Simulation summary

## LiHfPd₂ [#225]
r2SCAN results
density ρ: 10.35 g/cm3
nearest-neighbor distance averaged over all atoms: 2.748 Å
unit-cell parameter a: 6.346 Å
average of the 8 shortest interatomic distances from the Li site: 2.748 Å

## C₄H₁₀O [#1], at 6 GPa
rVV10 results
unit-cell parameter a: 4.683 Å
cell length b: 4.984 Å
c-axis length: 8.097 Å
density ρ: 1.381 g/cm3
nearest-neighbor distance averaged over all atoms: 1.083 Å
d_min(C–first shell): 1.091 Å
experiment: C4H10O (P1): a = 5.101, b = 5.531, c = 9.032 Å (110 K, powder X-ray diffraction, on the paper's own axes)

## cubic SrVO₃ [#221], shear strain of +6.75% between the [110] and [001] directions
vdW-DF2 results
electronic density of states near the Fermi level (within about 0.2 eV): 0.403 states/eV per atom
spin polarization around the Fermi energy: 46.44 %
maximum spin magnetic moment on a single atom: 0.765 μ_B
energy relative to the unstrained structure: 19.39 meV/atom
shearing stress: 7.495 GPa

## Ni₄Ag₃ [#139]
PBEsol+SOC results
magnetic moment: 0.29 μB per atom

## Pb₄HgS₅ [#166]
PBEsol results
theoretical direct gap E_g,dir: 0.419 eV

## AgCr₄MnSe₈ [#216], -2.4% biaxial strain parallel to (001)
PBEsol results
magnetic moment: 1.14 μB per atom

## SrMoS₃ [#221]
rMS-RPBEl results
cell volume per atom: 21.8 A^3/atom

## Hf₂NbGa₂ [#127], cell parameters taken from Ta₂NbGa₂
LAK results
electronic density of states near the Fermi level (within about 0.2 eV): 0.680 states/eV per atom

## In5Ga3Te4Se4 [P3m1]
OFR2 results
theoretical bandgap energy: 0.24 eV

## ordered Ba₀.₅Ca₀.₅TiO₃ [#25]
MACE-MPA-0+D3(BJ) (machine-learned potential) results
lowest Γ-point phonon frequency excluding acoustic modes (imaginary reported as negative): -48.37 cm⁻¹

## barium fluoride [#129]
HSE06 results
theoretical direct gap E_g,dir: 8.479 eV
experiment: BaF2 (Fm-3m): smallest direct gap 11.0 eV (far-UV reflectance)

## ordered Cd₀.₅Hg₀.₂₅Zn₀.₂₅Te [#8]
B1WC results
theoretical direct gap E_g,dir: 1.053 eV